Simulation summary

formula, symmetry, experiment, method, remark, result
orthorhombic PbF2, -, volume 16.01 Å³/atom (diffraction), r²SCAN, -, volume 16.0 Å³/atom
Ag5PS4Cl2, Amm2, -, GGA-PBE, -, longest distance from Cl to its first shell of neighbours 2.676 Å
anatase-type ZrO2, -, -, PET-OMat-S (machine-learned potential), -, elastic Debye temperature 419.6 K
tetragonal Sn2CaBaO6, #123, -, mBJ, doubtful, hole mass (harmonic mean over directions) 1.348 m_e